Computed values

Task: estimate the r²SCAN result for Be4Na10Si4O17 in P-43m.
Answer: volume 10.9 Å³ per atom

Q: What does r²SCAN give for BaOHBr in Pnma?
A: The volume is 22.0 Å³ per atom.

Q: What does r2SCAN+U+rVV10 give for TiGeO3 in I4/m?
A: The volume is 13.7 Å³ per atom.

Task: estimate the r²SCAN result for GaCuTeS in Cc.
Answer: volume 22.6 Å³ per atom

Q: What does r²SCAN give for Cd2MgS3 in Cmc2_1?
A: The volume is 24.4 Å³ per atom.

Q: What does r²SCAN give for Cu4SiP8 in I41/a?
A: The volume is 16.3 Å³ per atom.

Task: estimate the r²SCAN result for Hf3TiO8 in I-42m.
Answer: volume 10.9 Å³ per atom

In the lab, Ag3LiO2 (Ibam) shows a volume of 14.10 Å³/atom (diffraction).
Q: What does r²SCAN give for Ag3LiO2 in Ibam?
A: The volume is 14.0 Å³ per atom.

Q: What does r²SCAN give for HfZr2N3 in P-3m1?
A: The volume is 11.9 Å³ per atom.

Q: What does r²SCAN give for Ba3SrSn4O12 in Pmmm?
A: The volume is 13.9 Å³ per atom.

In experiments on TlBS2 (R-3m), the volume is 20.49 Å³/atom (diffraction).
Task: estimate the r²SCAN result for TlBS2 in R-3m.
Answer: volume 21.4 Å³ per atom

Experiment gives Fe7As6O24 (P-1) a volume of 12.10 Å³/atom (293 K, diffraction).
Q: What does r2SCAN+U give for Fe7As6O24 in P-1?
A: The volume is 12.3 Å³ per atom.

Q: What does r2SCAN+rVV10 give for ZnMgTe2 in P3m1?
A: The volume is 30.8 Å³ per atom.

Q: What does r²SCAN give for BiSrBa3O6 in R-3?
A: The volume is 18.5 Å³ per atom.

Q: What does r²SCAN give for Ca2CN2F2 in P-3m1?
A: The volume is 14.1 Å³ per atom.

Q: What does r²SCAN give for AlInZn3O6 in R3m?
A: The volume is 11.4 Å³ per atom.

When CdCu2SiS4 (Pmn21) is measured, the volume is 19.24 Å³/atom (diffraction).
Q: What does r²SCAN give for CdCu2SiS4 in I-42m?
A: The volume is 19.1 Å³ per atom.

Task: estimate the r²SCAN result for YNb3S6 in P63/mcm.
Answer: volume 20.2 Å³ per atom

Experiment gives NaKSe (Pnma) a volume of 28.00 Å³/atom (diffraction).
Q: What does r2SCAN+rVV10 give for NaKSe in Pnma?
A: The volume is 27.4 Å³ per atom.

Task: estimate the r²SCAN result for Sc3S in Cmcm.
Answer: volume 20.0 Å³ per atom

Task: estimate the r2SCAN+rVV10 result for YNa3Br6 in P2_1/c.
Answer: volume 28.6 Å³ per atom

Task: estimate the r²SCAN result for LaYO4 in Cm.
Answer: volume 14.1 Å³ per atom

Measurements on TlS (I4/mcm) find a volume of 25.76 Å³/atom (diffraction).
Task: estimate the r2SCAN+rVV10 result for TlSe-type TlS.
Answer: volume 25.8 Å³ per atom

When Sr4CN4 (Pnma) is measured, the volume is 18.72 Å³/atom (150 K, diffraction).
Q: What does r²SCAN give for Sr4CN4 in Pnma?
A: The volume is 18.8 Å³ per atom.